Q: What does r²SCAN give for AuCuGa2S4 in I-4 (using the CuAuAl2S4 cell parameters)?
A: The mean distance to the nearest neighbour is 2.309 Å and the mean distance from the Ga site to its 4 nearest neighbours is 2.288 Å.

Task: estimate the GGA-PBEsol result for B2 ruthenium monoaluminide in Pm-3m.
Answer: resistivity at 300 K 6.6 μΩ cm
Experiment gives it a resistivity of 14.3 μΩ cm (polycrystal, 300 K, van der Pauw).

Q: What does r²SCAN give for Mg2ZnO3 in P4/nmm (+3% uniaxial strain along [100], other dimensions held)?
A: The mean distance to the nearest neighbour is 2.104 Å, the shortest distance from Mg to its first shell of neighbours is 2.091 Å and the longest distance from Mg to its first shell of neighbours is 2.144 Å.

Task: estimate the AM05+SOC result for ordered Sn0.5Ge2.5C in R3m.
Answer: density of states within about 0.2 eV of the Fermi level 0.076 states/eV per atom

Task: estimate the GGA-PBEsol result for ClO6PtRb in P312.
Answer: elastic constant C33 64.45 GPa, elastic constant C44 13.46 GPa, Poisson's ratio (Hill average) 0.301, longitudinal speed of sound in a polycrystal 4.491 km/s, transverse speed of sound in a polycrystal 2.394 km/s and elastic Debye temperature 326.2 K

Q: What does PBEsol0 give for Ni2GeO4 in Fd-3m?
A: The magnetic moment is 0.57 μB/atom.

Task: estimate the GGA-PBEsol result for CuHfSc2 in P4/mmm (uniaxially strained by +1% along [001], zero transverse strain).
Answer: theoretical band gap 0.00 eV

Q: What does HSE06 give for AgCaNi2Zn2 in P-3m1?
A: The theoretical band gap is 0.00 eV.

Task: estimate the optPBE-vdW result for potassium aurate(III) in Cmcm (biaxially strained by -0.75% in the (001) plane).
Answer: volume 19.2 Å³/atom
Measurements on unstrained KAuO2 (Pmmm) find a volume of 15.75 Å³/atom (diffraction).

Q: What does vdW-DF3-opt2 give for KNbO2 in R3m?
A: The theoretical smallest direct gap is 1.588 eV.

Q: What does GGA-PBEsol give for Ba2ZnCd3Al2Si2 in C2?
A: The volume is 22.9 Å³/atom.

Q: What does HSE06 give for EuRhGa in P4/nmm?
A: The lowest optical phonon at the zone centre (negative if imaginary) is 71.46 cm⁻¹.

Q: What does GGA-PBEsol give for AsCu3Te4 in I-42m (uniaxial strain ε = +2% along [100]) (remark: without LO-TO splitting)?
A: The highest zone-center phonon is 196 cm-1.

Q: What does GGA-PBEsol give for BaCdO2 in P3121?
A: The lowest optical phonon at the zone centre (negative if imaginary) is 23.56 cm⁻¹, the mean electronic relative permittivity is 4.552, the long-wavelength refractive index (mean over directions) is 2.134 and the birefringence (extraordinary less ordinary index) is -0.006.

Task: estimate the LDA result for tetradymite (Bi2STe2) in R-3m ([11-20], [0001] shear strain component = +2.4%).
Answer: energy relative to the unstrained cell 1.567 meV/atom and shear stress 0.696 GPa

Q: What does HSE06 give for AuGa2La in R-3m?
A: The lowest optical phonon at the zone centre (negative if imaginary) is 71.03 cm⁻¹.

Task: estimate the PET-OMat-S (machine-learned potential) result for MgHg2MnTe4 in P-4m2 (remark: not the ground state).
Answer: lowest optical phonon at the zone centre (negative if imaginary) 22.58 cm⁻¹

Q: What does PET-OMat-S (machine-learned potential) give for ClEuF in P4/nmm (remark: without LO-TO splitting)?
A: The highest zone-center phonon is 290 cm-1.

Task: estimate the TPSS result for RuTi4W in P4/mmm.
Answer: density of states within about 0.2 eV of the Fermi level 1.472 states/eV per atom

Task: estimate the HISS+SOC result for R-diniobium pentoxide in C2/m.
Answer: theoretical band gap 4.28 eV
Measurements on Nb2O5 (phase not stated) find a band gap of 3.4 eV (approximate).

Q: What does r²SCAN give for Ge2InSrZn in Imm2?
A: The electron-phonon coupling constant λ is 0.459 and the electrons' mean free path at 300 K is 8.687 nm.

Q: What does PBEsol+DMFT give for Mg3NbPt6Ta2 in Cmmm?
A: The theoretical band gap is 0.00 eV.

Task: estimate the GGA-PBEsol result for Bi3Cs3SSe5 in Cm.
Answer: shear modulus (Hill average) 18.05 GPa, Young's modulus (Hill average) 46.21 GPa, highest zone-centre vibration of the computed cell 196.7 cm⁻¹, energy of mixing from CsBiSe2 and CsBiS2 in the R3m structure 1.546 meV/atom, Poisson's ratio (Hill average) 0.280 and longitudinal speed of sound in a polycrystal 3.091 km/s

Task: estimate the vdW-DF2 result for I3Mg3P in Pm.
Answer: shear modulus (Hill average) 9.77 GPa, Young's modulus (Hill average) 25.24 GPa, Poisson's ratio (Hill average) 0.292, longitudinal speed of sound in a polycrystal 3.245 km/s and transverse speed of sound in a polycrystal 1.758 km/s

Task: estimate the r²SCAN result for strontium monoxide in P63/mmc.
Answer: theoretical band gap 3.03 eV
In experiments on SrO (Fm-3m), the band gap is 5.8 eV.

Q: What does PET-MAD-S 1.6 (machine-learned potential) give for Al4BGaP6 in Cm?
A: The lowest optical phonon at the zone centre (negative if imaginary) is 92.33 cm⁻¹.

Q: What does MS1 give for CsF6Tc in Fm-3m?
A: The volume is 29.2 Å³/atom.

Q: What does PET-OMat-S (machine-learned potential) give for BErPtRh2 in P4/mmm?
A: The shear modulus (Hill average) is 73.53 GPa, the Young's modulus (Hill average) is 195.1 GPa, the elastic constant C11 is 307.6 GPa, the elastic constant C12 is 132.9 GPa, the elastic constant C13 is 116.8 GPa and the elastic constant C33 is 343.1 GPa.

Q: What does GGA-PBEsol give for zinc silicon nitride in I-42d (biaxially strained by +0.5% in the (001) plane)?
A: The energy relative to the unstrained cell is 0.337 meV/atom and the mean in-plane stress, positive in tension is 1.362 GPa.

Task: estimate the rVV10 result for Hf2S2Se4Zr in P-3m1.
Answer: electron effective mass 0.48 m_e

Task: estimate the GGA-PBEsol result for Sc6Se12Te in R-3.
Answer: formation energy -1.24 eV/atom

Task: estimate the r²SCAN+rVV10 result for NbReSeTe3 in P3m1 (remark: without LO-TO splitting).
Answer: highest zone-center phonon 278 cm-1